DFT results

Au2Al [Cmmm] by r2SCAN+D3(BJ)-ATM → V/N 16 Å³ per atom
Mg2SeS3 [Pm] by HSE06 → V/N 22 Å³ per atom
TiCoAl [I4mm], -1.5% uniaxial strain along [001] by HISS → V/N 13 Å³ per atom
AlB2-type magnesium diboride by optB88-vdW → V/N 10 Å³ per atom; vs measured: volume = 9.68 Å³/atom (diffraction)
CsSbTe2 [R3m] by r2SCAN → V/N 40 Å³ per atom
BeZn4Se3Te2 [Imm2, #44], uniaxial [010] strain of -1.5% by r2SCAN+SOC → V/N 24 Å³ per atom
lanthanum scandium silicide (LaScSi) [I4/mmm, #139] by PBEsol → V/N 24 Å³ per atom
Cu4Zn2Sn2SeS7 [Pm] by r2SCAN → V/N 20 Å³ per atom
V3SnC2 [P63/mmc] by PET-MAD-S 1.6 (machine-learned potential) → V/N 12 Å³ per atom
8H-ZnS [P63mc], at 6 GPa by PBEsol → V/N 18 Å³ per atom; vs measured: ZnS (8-layer polytype, P63mc) at ambient pressure: volume = 19.71 Å³/atom (diffraction)
TiRuPtAl [F-43m] by LDA → V/N 14 Å³ per atom
Rb2CsKAg4S4 [C2/m], +1% biaxial strain in the (100) plane by HSE06 → V/N 28 Å³ per atom
calcium zinc oxysulfide (CaZnOS) [P6_3mc, #186], uniaxial [11-20] strain of -1.5% by MACE-MPA-0 (machine-learned potential) → V/N 18 Å³ per atom
Si5C3 [R3m], -2% uniaxial strain along [0001] by PBEsol → V/N 12 Å³ per atom
ordered PbSe0.5S1.5 [Fmm2, #42] by PBEsol → V/N 24 Å³ per atom
EuLa2O4I [P4/mmm, #123] by r2SCAN → V/N 20 Å³ per atom
ordered Zr2In0.5Ga0.5 [I422, #97] by PET-OMAD-S (machine-learned potential) → V/N 21 Å³ per atom
Pd2In3 intermetallic [P-3m1, #164], (0001) in-plane biaxial strain of -2.4% by HSE06 → V/N 20 Å³ per atom
barium magnesium bismuth oxide (BaMg2Bi2O8) [R-3, #148] by PBEsol → V/N 14 Å³ per atom
SrTaIr intermetallic [P4/nmm, #129] by HSE12s → V/N 26 Å³ per atom
Ca2SnO4 [Pbam] by r2SCAN → V/N 13 Å³ per atom; vs measured: volume = 13.02 Å³/atom (diffraction)
rock-salt YS [Fm-3m] by LDA → V/N 20 Å³ per atom; vs measured: volume = 20.65 Å³/atom (diffraction)
GaAl2NP2 [P3m1], -0.5% biaxial strain in the (0001) plane by HSE06 → V/N 17 Å³ per atom
VMoPtNi intermetallic [Pmmm, #47] by PBEsol → V/N 13 Å³ per atom
ordered NbAs0.25P0.75 [Pmm2, #25], (001) in-plane biaxial strain of -3% by PBEsol → V/N 15 Å³ per atom
Ca4Sn2SeO7 [Pm, #6] by r2SCAN → V/N 15 Å³ per atom
MgGa2Se3Te [P1] by r2SCAN → V/N 27 Å³ per atom
NbRuNiAl intermetallic [I-4m2, #119], at 4 GPa by HSE06 → V/N 14 Å³ per atom
SrAuSb [Amm2] by PET-OMAD-S (machine-learned potential) → V/N 28 Å³ per atom; vs measured: SrAuSb (P63/mmc): volume = 27.40 Å³/atom (diffraction)
Mg2CoSn intermetallic [P6_3/mmc, #194], uniaxial [11-20] strain of -1% by PBEsol → V/N 18 Å³ per atom
TaMoInC [P-6m2] by r2SCAN+SOC → V/N 15 Å³ per atom
Cs2ZrBr5I [I4mm, #107] by PET-MAD-S 1.6 (machine-learned potential) → V/N 38 Å³ per atom